DFT results

Calculations on CaTl₂ [P6₃/mmc] with r2SCAN meta-GGA yield a room-temperature resistivity of 45.6 micro-ohm cm. Calculations on Sr₂RhH₆ [Fm3̄m] with r2SCAN meta-GGA yield an atomic volume of 12.2 Å³ per atom. Calculations on gamma-In2S3 [P-3m1] with r2SCAN meta-GGA yield a m_h* along the heaviest direction of 2.14 m_0, a splitting between the top two valence bands at the VBM of 0.74 eV, a smallest splitting between the lowest and next conduction bands near the conduction band minimum of 2.94 eV, a minimum splitting between the top two valence bands near the VBM of 0.17 eV and a r2SCAN hole effective mass averaged in the layer plane of 2.14 m_0. With r2SCAN+rVV10, we obtain for MgSeO3 [Pnma] an atomic volume of 11.2 Å³ per atom. With r2SCAN+U, we obtain for chromia (Cr₂O₃) [Ia3̄] an atomic volume of 10.0 Å³ per atom. Measurements on Cr2O3 (R-3c) find a volume of 9.64 Å³/atom (diffraction). Calculations on NaPb2NdS4 [Cmmm] with r2SCAN+rVV10 yield a formation energy of -1.38 eV/atom. With DFT (PBEsol), we obtain for TlCuThTe3 [Cmcm] a formation energy of -0.69 eV/atom. With r2SCAN+rVV10, we obtain for InGaS₃ [Ama2] a m_h* along the heaviest direction of 3.57 m_0, a splitting between the top two valence bands at the VBM of 0.62 eV, a smallest splitting between the lowest and next conduction bands near the conduction band minimum of 0.63 eV, a minimum splitting between the top two valence bands near the VBM of 0.33 eV, an absolute CBM offset between spin channels of 0.00 eV and a splitting between the spin-up and spin-down valence band maxima of 0.00 eV. With r2SCAN meta-GGA, we obtain for Sc₂Zr₃Si₃ [P6₃/mcm] a net spin moment of 0.00 Bohr magnetons per atom. With r2SCAN, from the optical spectrum, we obtain for TlNbTe2 [R3m] a free-carrier plasma frequency ω_p of 1.26 eV. Calculations on sodium chloride (NaCl) with r2SCAN, of the electrons alone, at long wavelengths yield a double refraction of 0.000 and a refraction index of 1.559. In the lab, it shows a refractive index of 1.5442 (at 589 nm, 293 K). Calculations on NaTl₂AlF₆ [Fm3̄m] with DD-r2SCANH with spin-orbit coupling yield a DD-r²SCANH E_g(min. direct) − E_g(fundamental) of 0.00 eV.